{"compound": "Sc-Ti-Pt compound Sc3Ti2Pt3", "space_group": "P63/mcm", "method": "r2SCAN", "calculated electronic band gap [eV]": 0.00}
{"compound": "Li2MnTeSe", "space_group": "I212121", "method": "HSE06", "calculated electronic band gap [eV]": 3.21}
{"compound": "lithium strontium tantalum oxide (Li3SrTaO5)", "space_group": "P-1", "method": "HSE06", "calculated electronic band gap [eV]": 6.03}
{"compound": "barium niobium tungsten oxide (Ba4Nb2WO12)", "space_group": "R3m", "method": "HSE06", "calculated electronic band gap [eV]": 4.18}
{"compound": "AlSrSiH", "space_group": "P3m1", "method": "HSE06", "calculated electronic band gap [eV]": 1.15, "expt.": "optical gap 0.63 eV (at an unstated temperature, by optical absorption)"}
{"compound": "Pb2PtI6", "space_group": "P21/c", "method": "HSE06", "calculated electronic band gap [eV]": 1.78}
{"compound": "cesium lutetium hafnium oxide (CsLuHfO4)", "space_group": "P2/c", "method": "r2SCAN", "calculated electronic band gap [eV]": 3.94}
{"compound": "hexagonal NbSi2", "method": "PBE", "calculated electronic band gap [eV]": 0.00, "expt.": "band gap 0 eV (a metal, no gap)"}
{"compound": "Rb3SbSe2F4", "space_group": "C2", "method": "r2SCAN+rVV10", "calculated electronic band gap [eV]": 1.99}
{"compound": "gold mercury iodide (AuHg2I)", "space_group": "P6/mmm", "method": "r2SCAN", "calculated electronic band gap [eV]": 0.00}
{"compound": "HgBaGe2Se6", "space_group": "P1", "method": "HSE06", "calculated electronic band gap [eV]": 2.32}
{"compound": "CuNi3O4", "space_group": "Cmmm", "method": "r2SCAN+U", "calculated electronic band gap [eV]": 0.50}
{"compound": "barium telluride (BaTe2)", "space_group": "I4/mcm", "method": "HSE06", "calculated electronic band gap [eV]": 1.14}
{"compound": "InTiO3", "space_group": "R-3", "system": "no spin", "method": "r2SCAN+U", "calculated electronic band gap [eV]": 3.45}
{"compound": "lithium oxide (Li2O)", "space_group": "Pnma", "method": "PBE", "calculated electronic band gap [eV]": 5.41, "expt.": "Li2O (Fm-3m): band gap 8.0 eV (single crystal)"}
{"compound": "potassium copper molybdenum sulfide (KCuMoS4)", "space_group": "I-4", "method": "r2SCAN", "calculated electronic band gap [eV]": 1.22}